1. Ga2Al2P3As [Cmm2, no. 35]: PBEsol atomic volume 21 A^3/atom
2. orthorhombic Co2Si: r²SCAN atomic volume 10 A^3/atom; vs experiment: volume = 10.89 Å³/atom (diffraction)
3. Ir2PtNiSi4 [Amm2, no. 38]: N12 atomic volume 13 A^3/atom
4. CaMgP [I4/mmm, no. 139]: LDA atomic volume 20 A^3/atom
5. RaAgPoF [P4/nmm]: PET-MAD-S 1.6 (machine-learned potential) atomic volume 29 A^3/atom
6. Cs3Rb2AuBi2 [R-3m, no. 166]: LDA atomic volume 40 A^3/atom
7. RhSb3S8 [R-3m, no. 166]: rev-vdW-DF2 atomic volume 22 A^3/atom
8. VMo2O8 [P-3m1, no. 164]: rev-vdW-DF2 atomic volume 15 A^3/atom
9. PdPtGe [I-4m2]: PBEsol atomic volume 16 A^3/atom
10. CdSn2As2 [R-3m, no. 166]: PET-OMAD-S (machine-learned potential) atomic volume 24 A^3/atom
11. Cd3Pb2Sn3S8 [Pmm2]: PET-OMat-S (machine-learned potential) atomic volume 25 A^3/atom
12. La5Ir2 [C2/c, no. 15]: MACE-MPA-0 (machine-learned potential) atomic volume 31 A^3/atom
13. SrCa2In2Ge [Cmcm, no. 63]: PET-MAD-S 1.6 (machine-learned potential) atomic volume 30 A^3/atom
14. TiVInC [P6_3mc, no. 186]: MACE-MPA-0 (machine-learned potential) atomic volume 14 A^3/atom
15. Si5GeC2Sn2 [Cm, no. 8]: r²SCAN atomic volume 18 A^3/atom
16. LaScPd2 [P4/mmm, no. 123]: MACE-MPA-0 (machine-learned potential) atomic volume 21 A^3/atom